Simulation summary

- Si4Ge3C (P-43m), +3% biaxial strain in the (001) plane: revPBE atomic volume 19.6 A^3/atom
- In3Ga3AlSb7 (#160), -1% uniaxial strain along [0001]: PBE computed band-gap energy 0.00 eV
- GeSi3O8 (C2/m), +2% biaxial strain in the (010) plane, other dimensions held: r2SCAN (remark: doubtful) strain energy per atom 10.87 meV per atom
- LuScTa2O8 (#3), +0.75% uniaxial strain along [001]: SevenNet-0 (machine-learned potential) strain energy per atom 0.413 meV per atom, uniaxial stress (tension positive) 1.441 GPa
- LiBiO3 (R-3c): r2SCAN+rVV10 computed smallest direct gap 0.981 eV; vs measured: LiBiO3 (Pccn): optical gap 1.8 eV (diffuse reflectance)
- TlYS2 (#166): r2SCAN atomic volume 26.2 A^3/atom
- GaAlO3 (Cm): GW (G0W0 from PBEsol) computed smallest direct gap 5.268 eV; vs measured: GaAlO3 (alloy, R-3c): band gap 6.45 eV (film, XPS energy-loss onset)
- Cu3Ti-type Cu3Sn, +2.4% biaxial strain in the (001) plane: PBE near-Fermi-level density of states (DOS, window half-width ≈ 0.2 eV) 0.264 states/eV per atom, strain energy per atom 5.770 meV per atom, avg. in-plane stress (+ = tension) 2.628 GPa